formula, space group, case, experimental value, method, remark, result
WRhNi2, P4/mmm, on the lattice of TaRhNi2, -, PBEsol, -, total magnetic moment per atom 0.00 μ_B/atom
CdCrSi4O10, P4/ncc, -, -, r2SCAN, without LO-TO splitting, top zone-centre optical mode 1287 cm^-1
Hf2Zr2Se7Te, No. 6, +0.75% uniaxial strain along [100], -, HSE06+D3, -, computed bandgap energy 0.44 eV
neptunium (Np), No. 229, -, Np (Pnma): volume = 19.22 Å³/atom (diffraction), r2SCAN, -, volume 17.2 A^3/atom
Ba2Ag4InSi3 (barium silver indium silicide), No. 115, -, -, HSE03, -, D(E) averaged from about 0.2 eV below to about 0.2 eV above EF 0.438 states/eV per atom
CsLi2Cl3 (cesium lithium chloride), No. 115, on the lattice of CsLi2Br3, -, HSE06+BSE, -, Eb^exc of the direct-exciton ground state 1.194 eV; energy of the lowest optically active exciton 4.929 eV; n at 589 nm including e–h interaction 1.756
BaO6Br2, No. 15, -, -, PBEsol, -, computed lowest direct band-gap energy E_dir 4.235 eV
CdHg2ZnS4 (cadmium mercury zinc sulfide), No. 156, -, -, optPBE-vdW, -, bulk modulus K 53 GPa
intermetallic CrIn, No. 227, -, -, SevenNet-0 (machine-learned potential), -, formation enthalpy 0.54 eV per atom
Li2SnGeTe4, Cm, -, -, LDA, -, computed bandgap energy 0.42 eV
intermetallic MnNi3Al2, No. 123, -, -, PBEsol+SOC, -, computed bandgap energy 0.00 eV
RuPd3Ir2Si3, Imm2, -, -, PBEsol, -, D(E) averaged from about 0.4 eV below to about 0.4 eV above EF 0.679 states/eV per atom; energy relative to the ordered Amm2 structure 0.946 meV atom⁻¹